DFT results

ordered Sr0.5Ba0.5ZrO3 (No. 123), +1.5% strain applied along the [100] axis by PET-OMAD-S+D3(BJ) (machine-learned potential) → strain energy Es 2.849 meV atom⁻¹, stress along the uniaxial loading direction (positive for tension) 4.234 GPa
cubic RbPbBr3 (No. 221) by DFT-r2SCAN → me* 0.22 mₑ
KAuBr2 (P-3m1), on the lattice of KTlBr2 by HSE03 → calculated min. direct gap 1.809 eV
ordered SnSe0.5S1.5 (No. 166) by SevenNet-l3i5 (machine-learned potential) → bulk elastic modulus 33 GPa
GeHfO4 (No. 186) by GW (G₀W₀@PBE) → calculated band gap 6.93 eV
LiAgClBr (P4/mmm), -1.2% biaxial strain in the (100) plane by MACE-MPA-0 (machine-learned potential) → mean atomic volume 22.0 Å³/atom
GaAl4Sb5 (Cm) by DFT-PBEsol → mean Sb-site bond distance (CN = 4) 2.667 angstrom
Ti4V3N7 (No. 12), +2% strain applied along the [100] axis by DFT-PBEsol → N(E) within ~0.4 eV of EF 0.501 states/eV per atom, strain energy Es 4.488 meV atom⁻¹, stress along the uniaxial loading direction (positive for tension) 7.836 GPa
FeCoPtNi (No. 47), +1.6% (010) biaxial strain by DFT-PBEsol → lattice parameter a 3.641 angstrom, unit-cell parameter b 3.539 angstrom, unit cell dimension c 3.744 angstrom, ρ_calc 12.69 g/cm^3, mean nearest-neighbour distance 2.539 angstrom, shortest bond length from Co to its first coordination sphere 2.539 angstrom
ordered W0.5Mo0.5Zn6 (No. 166), -3% (0001) biaxial strain by DFT-PBE → lattice strain Δd/d0 of the (0001) planes 1.583 %
InCuO (Cmme) by revPBE (remark: doubtful: the average over energy may be far from the value at the Fermi level itself, and can even change the other way) → N(E) within ~0.4 eV of EF 0.141 states/eV per atom
ordered MoSe1.5Te0.5 (No. 156), -0.5% strain applied along the [11-20] axis by HSE06@PBE → calculated min. direct gap 1.716 eV; vs measured: MoSe1.5Te0.5 (alloy, P63/mmc): optical gap 1.42 eV (1 layer, photoluminescence peak)
ZnSnPBi (I212121) by DFT-r2SCAN → mean atomic volume 28.0 Å³/atom
Sc2InAl2N5 (C2/m), -0.5% biaxial strain in the (010) plane by DFT-PBEsol → maximum first-shell bond length around scandium 2.337 angstrom, lattice strain Δd/d0 of the (010) planes 0.240 %
TiSe2 (No. 225), at p = 2 GPa by DFT (LDA) → net magnetic moment μ 0.11 Bohr magnetons per atom
RhCo (No. 166) by revTPSS → net magnetic moment μ 0.00 Bohr magnetons per atom